DFT results

| formula | space group | method | V/N [Å³ per atom] | measured |
|---|---|---|---|---|
| K2TeO4 | I4/mmm | r2SCAN+rVV10 | 14.7 | K2TeO4 (Pnma): volume = 18.52 Å³/atom (diffraction) |